{"compound": "rhombohedral AgAsSe2", "space_group": "R-3m", "lab value": "AgAsSe2 (phase not stated): formation enthalpy = -54.4 kJ/mol, or -0.141 eV/atom (298 K, EMF)", "method": "PBE", "energy of formation [eV/atom]": -0.07}
{"compound": "BaCuScSeS2", "space_group": "Cmcm", "method": "r²SCAN", "calculated Kane energy of the transition across the least direct gap [eV]": 0.00}
{"compound": "hexagonal barium metatitanate (BaTiO3)", "space_group": "P63/mmc", "lab value": "BaTiO3 (perovskite, P4mm): density = 6 g/cm³ (approximate)", "method": "r²SCAN", "density [g/cm³]": 5.70, "cohesive energy [eV/atom]": 6.42}
{"compound": "monoclinic CaCuI3", "space_group": "C2/m", "method": "r²SCAN", "electronic permittivity by r2SCAN": 4.35}
{"compound": "NaTaO2", "space_group": "R3m", "method": "HSE06", "calculated least direct gap [eV]": 2.78}
{"compound": "tetragonal Hg3Cl2", "space_group": "I4/mmm", "method": "r2SCAN+rVV10", "net moment [μB/atom]": 0.00}
{"compound": "monoclinic magnesium metaborate (MgB2O4)", "space_group": "P21/c", "method": "r²SCAN", "density [g/cm³]": 3.29, "energy above competing phases [meV/atom]": 37, "cohesive energy [eV/atom]": 6.36}
{"compound": "tetragonal Cu4TiS4", "space_group": "I-42m", "method": "HSE06", "calculated band gap [eV]": 2.39}
{"compound": "rhombohedral SbPI6", "space_group": "R3", "system": "gap: HSE06", "method": "the Bethe-Salpeter equation (on r2SCAN's bands, from HSE06's gap)", "photon energy of the first bright exciton (counted from HSE06's gap) [eV]": 2.44}
{"compound": "Cs3Pb2I2Br5", "space_group": "I4/mmm", "method": "r2SCAN+rVV10", "density [g/cm³]": 4.65, "energy above competing phases [meV/atom]": 18, "cohesive energy [eV/atom]": 3.06}
{"compound": "wakefieldite (yttrium vanadate)", "lab value": "density = 4.22 g/cm³ (298 K)", "method": "r²SCAN", "density [g/cm³]": 4.24, "energy above competing phases [meV/atom]": -200, "cohesive energy [eV/atom]": 6.65}
{"compound": "monoclinic TlGeClF2", "space_group": "P21/m", "method": "PBE", "volume [Å³/atom]": 25.7}
{"compound": "orthorhombic calcium tantalum oxynitride (CaTaO2N)", "space_group": "Pmc21", "method": "r²SCAN", "net moment [μB/atom]": 0.00}
{"compound": "BaCdInH", "space_group": "P4/nmm", "method": "rev-vdW-DF2", "volume [Å³/atom]": 25.1}
{"compound": "monoclinic CaMnCdP2", "space_group": "P21/m", "method": "r2SCAN+rVV10", "energy of formation [eV/atom]": -0.84}
{"compound": "monoclinic Li5BiO5", "space_group": "C2/m", "lab value": "Li5BiO5 (Cm): volume = 10.52 Å³/atom (diffraction)", "method": "r²SCAN", "volume [Å³/atom]": 10.5}
{"compound": "trigonal K2Ga2Sb2O7", "space_group": "P-3", "system": "gap: G0W0", "method": "the Bethe-Salpeter equation (on r2SCAN's bands, from G0W0's gap)", "calculated photon energy of the first bright exciton (counted from G0W0's gap) [eV]": 4.71}
{"compound": "tetragonal KBaNb2N4", "space_group": "P4mm", "method": "r²SCAN", "density [g/cm³]": 5.16, "energy above competing phases [meV/atom]": 35, "cohesive energy [eV/atom]": 5.47, "states at Fermi level [per eV per atom]": 0.24}
{"compound": "ZnCl2", "space_group": "I-42d", "method": "r2SCAN+rVV10", "net moment [μB/atom]": 0.00}
{"compound": "trigonal Lu2B", "space_group": "P-3m1", "method": "r2SCAN, for the best-conducting or the mean polarisation", "remark": "above a zero of ε1 at 2.45 eV that is too damped to count", "energy of the lowest plasmon for the best-conducting or the mean polarisation [eV]": 15.81}
{"compound": "tetragonal Ba2NbO2F4", "space_group": "I4/mmm", "method": "PBEsol", "remark": "the magnetic order is undecided", "largest atomic moment [μB]": 0.33, "magnetisation [T]": 0.06, "size of the spin polarisation at Fermi level [%]": 9, "lead of parallel spins over the best other order [meV per magnetic atom]": 0.0}
{"compound": "tetragonal zirconium silicon telluride (ZrSiTe)", "space_group": "P4/nmm", "method": "phonons alone in PBEsol, at 300 K", "mean free path of electrons at 300 K [nm]": 32.0}
{"compound": "Na5Y4Si4O16F", "space_group": "I-4", "system": "window: 700 1400", "method": "r²SCAN", "strongest Raman line between 700 and 1400 cm⁻¹ [cm⁻¹]": 856, "scattering efficiency of the strongest Raman line between 700 and 1400 cm⁻¹ [10⁻⁹ per cm and steradian]": 27.6, "scattering efficiency of all the Raman lines between 700 and 1400 cm⁻¹, longitudinal ones aside [10⁻⁹ per cm and steradian]": 44.5, "share of the strongest Raman line between 700 and 1400 cm⁻¹ in the spectrum's area [%]": 25, "highest vibration at Γ, without the longitudinal shift [cm⁻¹]": 978}
{"compound": "tetragonal Na2MgIn4", "space_group": "I4/mmm", "method": "r²SCAN", "density [g/cm³]": 5.02, "cohesive energy [eV/atom]": 2.11, "states at Fermi level [per eV per atom]": 0.27}
{"compound": "monoclinic Ca7Hg5O6Br12", "space_group": "Pm", "method": "r2SCAN+rVV10", "volume [Å³/atom]": 24.7}
{"compound": "orthorhombic CaPdIn2", "space_group": "Cmcm", "method": "r²SCAN", "mean absorption of a small sphere in water from 700 to 1350 nm [μm² per μm³]": 6.0, "mean absorption of a small sphere in water from 400 to 700 nm [μm² per μm³]": 18.0}
{"compound": "rhombohedral Tc3Rh2Si5", "space_group": "R-3m", "method": "the learned potential PET-MAD, at its own relaxed structure and not DFT's", "volume in a learned potential, at its own relaxed structure [Å³ per atom]": 12.69, "formation energy in a learned potential, at its own relaxed structures [eV per atom]": -0.560, "energy above rivals in a learned potential, at its own relaxed structures [meV per atom]": 90}
{"compound": "monoclinic AgPb2InS4", "space_group": "C2/m", "method": "PET-MAD, harmonic (on a structure that the potential relaxed and DFT didn't)", "lowest optical phonon at Γ (negative if imaginary) by a learned potential [cm⁻¹]": 33, "highest phonon at Γ without the LO shift by a learned potential [cm⁻¹]": 264, "lowest phonon among the waves that double the cell (negative if imaginary) by a learned potential [cm⁻¹]": -16, "most imaginary phonon (negative, or 0 if there is none) by a learned potential [cm⁻¹]": -16, "top of the phonon spectrum by a learned potential [cm⁻¹]": 266}
{"compound": "orthorhombic cesium strontium iodide (CsSrI3)", "space_group": "Cmcm", "method": "r²SCAN", "electronic permittivity": 3.23}
{"compound": "tetragonal Cu2CrSnS4", "space_group": "I-42m", "method": "HSE06", "calculated least direct gap [eV]": 1.35}
{"compound": "K3NbWO7", "space_group": "Cmc21", "method": "r2SCAN+rVV10", "energy of formation [eV/atom]": -2.55}
{"compound": "w-BN", "space_group": "P63mc", "lab value": "density = 3.48 g/cm³ (wurtzite, 300 K); BN (phase not stated): cohesive energy = 6.68 eV per atom (bulk 3D crystal)", "method": "r²SCAN", "density [g/cm³]": 3.49, "energy above competing phases [meV/atom]": 78, "cohesive energy [eV/atom]": 6.79}